DFT results

L12 YAl3 (Pm-3m)
functional: DFT (r2SCAN)
unit-cell parameter a: 4.242 Å
theoretical density: 3.694 g/cm³
average nearest-neighbor distance: 3.000 Å
measured: YAl3 (hexagonal, high-temperature): density = 3.6 g/cm³

KScZn2F8 (Cm)
functional: DFT (PBE)
unit-cell parameter a: 15.83 Å
b: 3.861 Å
c-axis length: 5.649 Å
theoretical density: 3.530 g/cm³
average nearest-neighbor distance: 2.035 Å
angle between the a and c axes of the conventional cell: 92.15 deg

Li2SnMoO6 (R3)
functional: DFT (PBE)
unit-cell parameter a: 5.187 Å
c-axis length: 13.79 Å
theoretical density: 5.031 g/cm³
average nearest-neighbor distance: 1.948 Å

monoclinic Hf2 N4 Ti1 Zr1 (P2/m, no. 10), +1% isotropic strain within the (001) plane
functional: DFT (PBEsol)
unit-cell parameter a: 5.507 Å
b: 3.189 Å
c-axis length: 5.421 Å
theoretical density: 10.24 g/cm³
average nearest-neighbor distance: 2.228 Å
shortest Hf–X distance (X in the first shell): 2.221 Å

orthorhombic Al1 Ga1 P1 Sb1 (Pmm2, no. 25)
functional: DFT (PBEsol)
unit-cell parameter a: 4.090 Å
b: 4.096 Å
c-axis length: 5.810 Å
theoretical density: 4.255 g/cm³
average nearest-neighbor distance: 2.463 Å

tetragonal Au4 La1 O8 Rb1 (I$\bar{4}$, no. 82), -3.6% isotropic strain within the (001) plane
functional: DFT (PBEsol)
unit-cell parameter a: 6.057 Å
c-axis length: 10.45 Å
theoretical density: 9.874 g/cm³
average nearest-neighbor distance: 2.078 Å
shortest Au–X distance (X in the first shell): 1.991 Å
longest Au–X distance (X = first-shell neighbor): 2.008 Å

monoclinic Hg2 Pb3 Te5 (C2/m, no. 12)
functional: DFT (r2SCAN)
unit-cell parameter a: 14.81 Å
b: 4.513 Å
c-axis length: 10.98 Å
theoretical density: 8.557 g/cm³
average nearest-neighbor distance: 3.126 Å
angle between the a and c axes of the conventional cell: 118.6 deg

cubic Li2 O1 (Fm$\bar{3}$m, no. 225), under 8 GPa
functional: DFT (r2SCAN)
unit-cell parameter a: 4.464 Å
theoretical density: 2.231 g/cm³
average nearest-neighbor distance: 1.933 Å
shortest Li–X distance (X in the first shell): 1.933 Å
longest Li–X distance (X = first-shell neighbor): 1.933 Å
volume change: -6.960 %
measured: Li2 O1 (Fm-3m) at ambient pressure: density = 2010 kg/m³ (298 K, theoretical density); Li2 O1 (antifluorite, Fm-3m) at ambient pressure: a = 4.628 Å

Li2BiNbO6 (R-3), at 4 GPa
functional: DFT (PBE)
unit-cell parameter a: 5.210 Å
c-axis length: 14.31 Å
theoretical density: 6.098 g/cm³
average nearest-neighbor distance: 1.954 Å
shortest Nb–X distance (X in the first shell): 1.986 Å
longest Nb–X distance (X = first-shell neighbor): 1.986 Å

trigonal Mo3 N6 Nb1 Ti2 (P3m1, no. 156), under 2.5 GPa
functional: DFT (PBE)
unit-cell parameter a: 2.991 Å
c-axis length: 15.45 Å
theoretical density: 7.778 g/cm³
average nearest-neighbor distance: 2.131 Å
shortest Ti–X distance (X in the first shell): 2.071 Å
longest Ti–X distance (X = first-shell neighbor): 2.117 Å

orthorhombic B2 C6 Cs1 (Amm2, no. 38), under uniaxial strain of -0.8% in the [010] direction
functional: DFT (PBE)
unit-cell parameter a: 6.097 Å
b: 5.059 Å
c-axis length: 9.081 Å
theoretical density: 2.686 g/cm³
average nearest-neighbor distance: 1.659 Å
shortest C–X distance (X in the first shell): 1.419 Å

orthorhombic Nb1 O4 V1 (Cmmm, no. 65), under 16 GPa
functional: DFT (PBEsol)
unit-cell parameter a: 6.449 Å
b: 6.528 Å
c-axis length: 2.890 Å
theoretical density: 5.674 g/cm³
average nearest-neighbor distance: 1.919 Å
shortest V–X distance (X in the first shell): 1.904 Å

trigonal Al5 B1 N5 P1 (P3m1, no. 156), under uniaxial strain of +0.8% in the [0001] direction
functional: DFT (LDA)
unit-cell parameter a: 3.103 Å
c-axis length: 15.30 Å
theoretical density: 3.212 g/cm³
average nearest-neighbor distance: 1.841 Å
shortest B–X distance (X in the first shell): 1.584 Å
longest B–X distance (X = first-shell neighbor): 1.584 Å

hexagonal Co3 Ge2 Si1 Ti3 (P$\bar{6}$, no. 174), -1% isotropic strain within the (0001) plane
functional: DFT (PBEsol)
unit-cell parameter a: 5.974 Å
c-axis length: 3.761 Å
theoretical density: 7.053 g/cm³
average nearest-neighbor distance: 2.387 Å
shortest Si–X distance (X in the first shell): 2.272 Å
longest Si–X distance (X = first-shell neighbor): 2.557 Å

rhombohedral Li2 O6 W1 Zr1 (R3, no. 146)
functional: DFT (PBE)
unit-cell parameter a: 5.223 Å
c-axis length: 14.03 Å
theoretical density: 5.784 g/cm³
average nearest-neighbor distance: 1.969 Å
shortest Li–X distance (X in the first shell): 2.019 Å
longest Li–X distance (X = first-shell neighbor): 2.258 Å

monoclinic Co1 Ni1 Pt2 Si4 (Pm, no. 6)
functional: DFT (PBE)
unit-cell parameter a: 5.374 Å
b: 3.428 Å
c-axis length: 5.906 Å
theoretical density: 9.467 g/cm³
average nearest-neighbor distance: 2.326 Å
angle between the a and c axes of the conventional cell: 90.15 deg

monoclinic La1 Lu1 Se3 (P2$_1$/m, no. 11)
functional: DFT (PBE)
remark: doubtful
unit-cell parameter a: 6.809 Å
angle between the a and c axes of the conventional cell: 95.95 deg

MgNiZn (Imma), -1.5% uniaxial strain along [100]
functional: DFT (PBEsol)
unit-cell parameter a: 4.839 Å
b: 5.074 Å
c-axis length: 6.814 Å
theoretical density: 5.891 g/cm³
average nearest-neighbor distance: 2.557 Å
shortest Zn–X distance (X in the first shell): 2.419 Å

naquite (FeSi)
functional: DFT (PBE)
unit-cell parameter a: 4.448 Å
theoretical density: 6.336 g/cm³
average nearest-neighbor distance: 2.277 Å
shortest Si–X distance (X in the first shell): 2.277 Å
longest Si–X distance (X = first-shell neighbor): 2.757 Å
measured: a = 4.49 Å (B20, powder, mechanically alloyed, formed alongside B2 Fe(Al,Si)), density = 6.1 g/cm³

trigonal S1 Se7 W4 (P3m1, no. 156), -2% isotropic strain within the (0001) plane
functional: PBE+D3(BJ)
unit-cell parameter a: 3.195 Å
c-axis length: 25.59 Å
theoretical density: 9.694 g/cm³
average nearest-neighbor distance: 2.502 Å
shortest S–X distance (X in the first shell): 2.409 Å
longest S–X distance (X = first-shell neighbor): 2.409 Å

tetragonal Ni2 O4 Zn1 (I4$_1$/a, no. 88)
functional: DFT (PBEsol)
unit-cell parameter a: 5.780 Å
c-axis length: 8.130 Å
theoretical density: 6.035 g/cm³
average nearest-neighbor distance: 1.930 Å
shortest Ni nearest-neighbor distance: 1.926 Å

α-BiAsO$_4$
functional: DFT (PBEsol)
unit-cell parameter a: 6.754 Å
b: 7.178 Å
c-axis length: 8.302 Å
theoretical density: 7.157 g/cm³
average nearest-neighbor distance: 1.820 Å
angle between the a and c axes of the conventional cell: 126.6 deg
measured: b = 7.159 Å (on the paper's own axes), density = 7.14 g/cm³ (monoclinic, 298 K)

ScTiN2 (P4/mmm), at 10 GPa
functional: DFT (r2SCAN)
unit-cell parameter a: 3.053 Å
c-axis length: 4.304 Å
theoretical density: 5.003 g/cm³
average nearest-neighbor distance: 2.152 Å
shortest Ti–X distance (X in the first shell): 2.152 Å
longest Ti–X distance (X = first-shell neighbor): 2.159 Å

BiSbS3 (C2)
functional: DFT (PBE)
unit-cell parameter a: 10.38 Å
b: 8.233 Å
c-axis length: 6.973 Å
theoretical density: 4.912 g/cm³
average nearest-neighbor distance: 2.537 Å
angle between the a and c axes of the conventional cell: 104.3 deg

2H-SnS$_2$
functional: PBE+D3(BJ)
unit-cell parameter a: 3.667 Å
c-axis length: 5.798 Å
theoretical density: 4.496 g/cm³
average nearest-neighbor distance: 2.582 Å
measured: a = 3.64 Å (hP3), density = 4.5 g/cm³ (288 to 298 K)

rhombohedral Au1 Mn2 Ni1 Sb2 (R3m, no. 160), under 4 GPa
functional: DFT (PBEsol)
unit-cell parameter a: 4.229 Å
c-axis length: 21.11 Å
theoretical density: 9.279 g/cm³
average nearest-neighbor distance: 2.520 Å
shortest Mn–X distance (X in the first shell): 2.444 Å
longest Mn–X distance (X = first-shell neighbor): 2.950 Å

trigonal Hf2 Se6 Zr1 (P$\bar{3}$m1, no. 164)
functional: PBE+D3(BJ)
unit-cell parameter a: 3.722 Å
c-axis length: 18.20 Å
theoretical density: 7.013 g/cm³
average nearest-neighbor distance: 2.673 Å
shortest Zr–X distance (X in the first shell): 2.682 Å
longest Zr–X distance (X = first-shell neighbor): 2.682 Å

Sc2Ge2Te5 (P-3m1), -3.6% uniaxial strain along [0001]
functional: rev-vdW-DF2
unit-cell parameter a: 4.206 Å
c-axis length: 16.45 Å
theoretical density: 5.754 g/cm³
average nearest-neighbor distance: 2.909 Å
shortest Te–X distance (X in the first shell): 2.840 Å
longest Te–X distance (X = first-shell neighbor): 3.050 Å

D022 TaAl$_3$ (I4/mmm, no. 139)
functional: DFT (PBEsol)
unit-cell parameter a: 3.834 Å
c-axis length: 8.512 Å
theoretical density: 6.950 g/cm³
average nearest-neighbor distance: 2.711 Å
measured: a = 5.433 Å (D0_22, enlarged cell, a is sqrt2 times conventional), density = 7.02 g/cm³ (298 K)

rhombohedral Al1 As1 Ga1 Sb1 (R3m, no. 160)
functional: DFT (PBEsol)
unit-cell parameter a: 4.172 Å
c-axis length: 20.48 Å
theoretical density: 4.736 g/cm³
average nearest-neighbor distance: 2.508 Å
shortest As–X distance (X in the first shell): 2.459 Å
longest As–X distance (X = first-shell neighbor): 2.518 Å

GaAlO3 (Cm), -2% biaxial strain in the (100) plane
functional: DFT (PBE)
unit-cell parameter a: 12.42 Å
b: 2.951 Å
c-axis length: 5.677 Å
theoretical density: 4.741 g/cm³
average nearest-neighbor distance: 1.833 Å
shortest O–X distance (X in the first shell): 1.779 Å

rhombohedral Ga1 In2 N5 Sc2 (R3m, no. 160), +1% isotropic strain within the (0001) plane
functional: DFT (PBEsol)
unit-cell parameter a: 3.221 Å
c-axis length: 38.53 Å
theoretical density: 6.611 g/cm³
average nearest-neighbor distance: 2.243 Å
shortest N–X distance (X in the first shell): 2.187 Å
longest N–X distance (X = first-shell neighbor): 2.328 Å